crystal  space group  functional  E_f [eV atom⁻¹]  lab value
L12 Pt3Y  -  DFT (r2SCAN)  -1.07  formation enthalpy -347.6 kJ/mol (direct synthesis calorimetry)
rock-salt BaTe  Fm-3m  DFT (r2SCAN)  -2.12  formation enthalpy -64.4 kcal/mol (298 K)